| Crystal | Symmetry | measured | Theory | Elastic constant C12 [GPa] | Elastic constant C44 [GPa] | Largest spin moment on one atom [μB] | Transverse speed of sound in a polycrystal [km/s] | Elastic Debye temperature [K] |
|---|---|---|---|---|---|---|---|---|
| Ni | Fm-3m | C12 147.3 GPa (fcc), C44 124.7 GPa (single crystal, 293 K, adiabatic), ordered moment 0.62 μB (for Ni, neutron scattering), transverse speed of sound 3078 m/s (293 K, unmagnetized, hard), Debye temperature 440 K (calorimetric, fit at T near theta/2) | PBE | 159.7 | 132.9 | 0.721 | 3.309 | 495.8 |